We ran HSE06@PBE on GaAl3N4 (Cm) and found that its computed smallest valence-to-conduction band gap at the same k-point is 4.842 eV. Measurements on Al0.75Ga0.25N (alloy, wurtzite, P63mc) find a band gap of 5.25 eV (film, 300 K, deep-UV photoluminescence). We ran HSE06 hybrid DFT on a nanosheet of tetradymite (Bi2Te2S) (1-layer-thick film) and found that its computed smallest valence-to-conduction band gap at the same k-point is 1.752 eV. Measurements on bulk Bi2Te2S (R-3m) find a band gap of 0.22 eV (polycrystal, from the Seebeck coefficient against temperature). When the (11-20) surface of 2H-SiC (P63mc) (7.7 Å film, hydrogen-capped) is calculated with HSE06@PBE, the computed smallest valence-to-conduction band gap at the same k-point is 4.048 eV. In the lab, bulk SiC (cubic, F-43m) shows a smallest direct gap of 6.0 eV (300 K). We ran HSE06 hybrid DFT on LiGaO2 (Pna21) and found that its computed smallest valence-to-conduction band gap at the same k-point is 5.044 eV. When it is measured, the band gap is 5.6 eV (powder, optical band gap). When the (110) surface of Ta2O5 (Cmmm) (7.4 Å film) is calculated with GGA-PBE, the computed smallest valence-to-conduction band gap at the same k-point is 3.136 eV. When bulk Ta2O5 (Amm2) is measured, the band gap is 4.0 eV (powder, diffuse reflectance). When CdZn2Te3 (P3m1) is calculated with PBE0@PBE, the computed smallest valence-to-conduction band gap at the same k-point is 2.553 eV. We ran HSE06@PBE on a (1 1 0)-oriented surface of orthorhombic tridymite (SiO2) (C2221) (13.1 Å slab) and found that its computed smallest valence-to-conduction band gap at the same k-point is 3.588 eV. As measured, bulk SiO2 (P42/mnm) has an optical gap of 8.75 eV (single crystal, 290 K, optical absorption threshold). When the Rb4HCl3(1 1 0) surface (P4/mmm) (9.7 Å slab) is calculated with GGA-PBE, the computed smallest valence-to-conduction band gap at the same k-point is 3.266 eV. When MoSTe (P-3m1) is calculated with HSE06 hybrid DFT, the computed smallest valence-to-conduction band gap at the same k-point is 1.866 eV. We ran HSE06@PBE on the SnAg2BaSe4(0 1 0) surface (I222) (7.7 Å slab) and found that its computed smallest valence-to-conduction band gap at the same k-point is 2.436 eV. We ran HSE06@PBE on the (100) surface of MgZnO2 (Pmn21) (9.9 Å film) and found that its computed smallest valence-to-conduction band gap at the same k-point is 3.817 eV. In experiments on MgZnO2 (alloy, P63mc), the band gap is 4.5 eV (film). When a nanosheet of 2H-WTe2 (P63/mmc) (1-layer-thick film) is calculated with SCAN, the computed smallest valence-to-conduction band gap at the same k-point is 1.193 eV. We ran WC on the alpha-Al2O3(0001) surface (8.7 Å slab) and found that its computed smallest valence-to-conduction band gap at the same k-point is 5.054 eV. Measurements on bulk Al2O3 (α, R-3c) find a band gap of 8.8 eV (300 K). We ran r²SCAN+rVV10 on LuOBiS2 (P4/nmm) and found that its computed smallest valence-to-conduction band gap at the same k-point is 0.995 eV. When the CuPt-type In0.5Ga0.5P(11-20) surface (10.0 Å slab) is calculated with GGA-PBEsol, the computed smallest valence-to-conduction band gap at the same k-point is 1.287 eV. When bulk In0.5Ga0.5P (CuPt-ordered, R3m) is measured, the band gap is 1.85 eV (298 K, ordered alloy, smallest gap observed). When a sheet of GeC (P-6m2) (2 layers) is calculated with HSE06@PBE, the computed smallest valence-to-conduction band gap at the same k-point is 2.385 eV. We ran PBE0@PBE on the (11-20) surface of CdZrCSe (P3m1) (6.0 Å film) and found that its computed smallest valence-to-conduction band gap at the same k-point is 2.656 eV. We ran HSE06@PBE on InAlN2 (Pmn21) and found that its computed smallest valence-to-conduction band gap at the same k-point is 2.171 eV. When Al0.5In0.5N (alloy, wurtzite, P63mc) is measured, the optical gap is 2.56 eV (film, sputtered on sapphire, degenerate n-type 10^20-10^21 cm-3, Burstein-Moss shifted). We ran HSE06@PBE on a (1 0 0)-oriented surface of cassiterite (SnO2) (14.5 Å slab) and found that its computed smallest valence-to-conduction band gap at the same k-point is 2.710 eV. Measurements on bulk SnO2 (P42/mnm) find a band gap of 3.6 eV (300 K, optical). When the Si-I(0 0 1) surface (21.7-Å-thick slab passivated with hydrogen) is calculated with HSE06@PBE, the computed smallest valence-to-conduction band gap at the same k-point is 1.393 eV. Measurements on bulk Si (Fd-3m) find a smallest direct gap of 3.48 eV. We ran GGA-PBE on a thin (110)-oriented layer of AlAs (thickness ~12 Å, Sb replacing the outermost As atoms) and found that its computed smallest valence-to-conduction band gap at the same k-point is 0.913 eV. When a nanosheet of gamma-GaSe (1-layer-thick film) is calculated with DFT-LDA, the computed smallest valence-to-conduction band gap at the same k-point is 2.011 eV. When GaSe (R3m) is measured, the band gap is 2.3 eV (film, doped, 3 layers, 77 K, Scanning tunnelling spectroscopy). We ran r2SCAN meta-GGA on ordered InP0.4Sb0.6 (Imm2) (remark: doubtful: the gap is so narrow that the bands may be crossed or inverted) and found that its computed smallest valence-to-conduction band gap at the same k-point is 0.052 eV. When the CaSrPBr(1 1 0) surface (P4/mmm) (9.2 Å slab) is calculated with HSE06 hybrid DFT, the computed smallest valence-to-conduction band gap at the same k-point is 1.308 eV.